Computed values

GGA-PBEsol gives a (100) slab of Ni4Pt7 in P-1 (9.1 Å thick film) a surface energy of 2.25 J/m2. r2SCAN+rVV10 gives a silicon dopant on an antimony site (SiSb) in BiNa2SbTe4 in P2/m (1 of 4 replaced) a net spin moment of the cell of 1 μB and a largest spin moment on one atom of 0.202 μB. AM05 gives GaNi3Y4 in Pmm2 a density of states within about 0.4 eV of the Fermi level of 0.798 states/eV per atom. GGA-PBEsol predicts that a (110) slab of CoFeTiV in F-43m (4.1 Å thick film) has a density of states within about 0.2 eV of the Fermi level of 1.121 states/eV per atom and a largest spin moment on one atom of 0.000 μB. PET-OMat-S (machine-learned potential) gives neutral antisite rhodium on the magnesium sublattice (RhMg) (next to 1 Ir, 4 Mg, 3 Rh and 3 Sn) in IrMg4RhSn2 in P-6m2 (32-atom simulation cell, with respect to the elemental phases) a formation energy of 0.16 eV. MS0 predicts that a lithium dopant on a nickel site (LiNi) in CuAl2-type NiTa2 in I4/mcm (1 of 8 replaced) (remark: doubtful: it includes the strain energy of another functional's geometry) has a substitution energy of 2.54 eV. GGA-PBEsol predicts that the (11-20) surface of Hf2NbMoC4 in R3m (4.8 Å film) has a calculated band gap of 0.00 eV. GGA-PBEsol predicts that a neutral P vacancy (site 1 of 4) in InAl2P3 in R3 (48-atom cell, from the pure elements) has a formation energy of 4.60 eV. TASK gives As3Cd2KMg2 in R-3m a calculated widest gap near the Fermi level of 1.331 eV and a calculated gap between filled and empty levels of 1.331 eV. HSE06 predicts that BrCsI in Cm has a density of 3.401 g/cm³, a mean distance to the nearest neighbour of 3.203 Å, a lattice constant a of 9.602 Å, a lattice constant b of 7.178 Å, a lattice constant c of 9.635 Å and a β of the conventional cell of 92.27 °. GGA-PBEsol gives a (10-11) slab of AgCo2 in P-3m1 (8.9 Å thick film) a density of states within about 0.2 eV of the Fermi level of 0.925 states/eV per atom, a spin polarisation near the Fermi level of -61.62 % and a largest spin moment on one atom of 1.804 μB. Measurements on Mg3Tb (Fm-3m) find a volume of 24.27 Å³/atom (diffraction). MACE-MPA-0 (machine-learned potential) gives D03 Mg3Tb a volume of 24.5 Å³/atom. vdW-DF-cx predicts that the neutral gold vacancy (VAu) (next to 2 Ag and 6 In) in AgAu2In2 in Pmmn (30-atom simulation cell, with respect to the elemental phases) (remark: doubtful: it includes the strain energy of another functional's geometry) has a formation energy of 0.93 eV. GGA-PBEsol predicts that GeNi3Ru3Si2 in P-62m has a formation energy of -0.48 eV/atom. GGA-PBEsol predicts that RuCo4Ni3 in Pmmm has a lattice constant a of 3.514 Å, a lattice constant b of 3.532 Å and a lattice constant c of 6.937 Å. GGA-PBEsol gives the neutral platinum vacancy (VPt) in Pd2PtZr in P4/mmm (32-atom simulation cell, with respect to the elemental phases) a formation energy of 2.80 eV. r²SCAN predicts that a gallium dopant on an indium site (GaIn) in InO4Pd2 in C2/c (1 of 4 replaced) has a substitution energy of 0.31 eV. GGA-PBEsol gives the neutral vanadium vacancy (Vac_{V}) in Ge6MoV2 in C222 (36-atom simulation cell) a density of states within about 0.4 eV of the Fermi level of 0.465 states/eV per atom. r²SCAN predicts that the neutral tungsten vacancy (VW) (next to 2 Mo, 4 Ta and 2 W) in Mo2Ta2W3 in C2/m (28-atom simulation cell) has a density of states within about 0.4 eV of the Fermi level of 0.566 states/eV per atom. HSE06 predicts that a thin film exposing the (11-20) face of CF2Y2 (around 7 Å in thickness, indices relative to the ordered structure's axes, outermost Y exchanged for Lu) has a calculated band gap of 1.90 eV. GGA-PBEsol gives Co3MoRu4 in Cmm2 a density of states within about 0.4 eV of the Fermi level of 1.140 states/eV per atom, a spin polarisation near the Fermi level of 0.37 % and a largest spin moment on one atom of 0.622 μB. GW (G0W0@r2SCAN) predicts that KBiSTe in R3m has a calculated smallest direct gap of 2.207 eV. In the lab, bulk AgCd2GaS4 (orthorhombic, Pmn21) shows an optical gap of 2.15 eV (300 K). HSE06 predicts that a (100) slab of AgCd2GaS4 in I-42m (11.5 Å thick film) has a calculated smallest direct gap of 2.284 eV. r²SCAN predicts that LaYIn6 in P-6m2 has a lattice constant a of 6.876 Å and a lattice constant c of 5.071 Å. HSE06 gives neutral antisite scandium on the indium sublattice (ScIn) in AlIn2Sc3 in P4/mmm (24-atom simulation cell, with respect to the elemental phases) (remark: doubtful: it includes the strain energy of another functional's geometry) a formation energy of 0.83 eV. GGA-PBEsol predicts that a zinc dopant on a calcium site (ZnCa) in pyrochlore calcium pyrotantalate (1 of 8 replaced) has a calculated widest gap near the Fermi level of 2.683 eV and a calculated gap between filled and empty levels of 2.683 eV. r2SCAN+D3(BJ)-ATM+SOC predicts that a (100) slab of HfNbPd in P4/nmm (6.8 Å thick film) has a density of states within about 0.2 eV of the Fermi level of 0.957 states/eV per atom. r²SCAN predicts that a (101) slab of AsCoNb4 in P4/mcc (5.9 Å thick film) has a density of states within about 0.2 eV of the Fermi level of 0.824 states/eV per atom. HSE06 gives a nickel dopant on a cobalt site (NiCo) in AuCoS2 in R-3m (1 of 7 replaced) a calculated widest gap near the Fermi level of 1.037 eV, a calculated gap between filled and empty levels of 0.000 eV, a net spin moment of the cell of 1 μB and a largest spin moment on one atom of 1.059 μB. r²SCAN predicts that a neutral interstitial oxygen atom (O_{i}) in Cu4MnSn in Cm (36-atom simulation cell) has a density of states within about 0.4 eV of the Fermi level of 0.244 states/eV per atom, a spin polarisation near the Fermi level of 0.07 %, a net spin moment of the cell of 0.155 μB and a largest spin moment on one atom of 4.309 μB. TM gives the (010) surface of RhZn2Ga in P21/m (8.3 Å film) (remark: doubtful: it includes the strain energy of another functional's geometry) a surface energy of 1.63 J/m2. r²SCAN gives the neutral gallium vacancy (VGa) (next to 2 N and 2 P) in Ga3N2P in I-4m2 (30-atom simulation cell) a mean outward shift of the defect site's first shell of neighbours of -0.155 Å and a largest shift of a host atom of 0.598 Å.